formula	space group	system	functional	remark	theoretical band-gap energy [eV]	lab value
AuSeO₃	P-1, No. 2	-	HSE06 hybrid DFT	-	2.35	-
pyroxene-type GaBiO₃	-	-	DD-RSH-CAM with spin-orbit coupling	-	3.71	-
Ti₃PbO₇	P2₁/m, No. 11	-	r2SCAN meta-GGA	-	2.36	-
Ca2Nb8O11	I4/mmm	-	r2SCAN meta-GGA	-	0.00	-
Sn3GeTe4	R3m	start: r²SCAN	GW (G0W0@r2SCAN)	-	0.37	-
Ti₂Mn₂CoS₈	C2/m, No. 12	-	HSE06 hybrid DFT	-	0.00	-
lanthanum lutetium oxide (LaLuO₃)	Pnma, No. 62	-	DD-r2SCANH with spin-orbit coupling	-	7.23	optical gap 5.6 eV (at an unstated temperature, on a single crystal)
tetragonal beta-bismuth oxide	-	-	HSE06 hybrid DFT	-	2.86	band gap 2.58 eV (β, tetragonal)
AlCu₂BSe₄	I-4, No. 82	-	HSE06 hybrid DFT	-	2.64	-
Pt₄La₂B	P2₁/m, No. 11	-	r2SCAN meta-GGA	-	0.00	-
Ga₃₁SbO₄₈	P1, No. 1	-	r2SCANh	-	1.92	-
RbCuO	I4/mmm	-	HSE06 hybrid DFT	-	2.75	-
CuYSrTe₃	Cmcm, No. 63	-	DD-r2SCANH with spin-orbit coupling	-	1.22	-
sodium ditelluride (Na₂Te₂)	P6₃/mmc, No. 194	-	r2SCAN+rVV10	-	0.48	-
Ga₃Pt₈La₃	Immm, No. 71	-	r2SCAN+rVV10	-	0.00	-
ZrMn₇Li₁₆Te₈O₄₈	R3, No. 146	-	r2SCAN+U	-	1.72	-
GaInTe₃	Cc, No. 9	-	HSE06 hybrid DFT	-	1.51	-
rankinite (tricalcium disilicate)	-	-	HSE06 hybrid DFT	-	6.17	-
Li24CoNb7O32	Cm	-	HSE06 hybrid DFT	-	2.18	-
Ga₁₆Bi₇PS₃₂	I4, No. 79	-	r2SCANh	-	3.16	-
CdAg₂SiTe₃Se	P1, No. 1	-	TASK	-	1.71	-
TlDySe2	R-3m	-	r2SCANh	4f levels left out	1.97	-
InLiGe₂O₆	C2/c, No. 15	-	HSE06 hybrid DFT	-	4.43	-
Ba5Ga6O14	Cmc21	-	r2SCANh	-	4.40	-
α-lead(II) oxide	-	-	G0W0 with spin-orbit coupling	-	2.20	band gap 1.9 eV (tetragonal, indirect)
Gd4Te7	P-4m2	-	HSE06 hybrid DFT	-	0.00	-
MgV2O5	Cmcm	-	HSE06 hybrid DFT	-	3.84	-
Al₆PdLu₁₇O₃₆	P1, No. 1	-	HSE06 hybrid DFT	-	2.48	-
Mg4CdTe5	I-4	-	HSE06 hybrid DFT	-	2.95	-
Nb₂SeF₁₄	P2₁/c, No. 14	-	HSE06 hybrid DFT	-	6.95	-
Y2N	R-3m	-	r2SCAN+D4	-	0.00	-
SnIn₄O₈	C2/m, No. 12	-	r2SCAN meta-GGA	-	1.71	-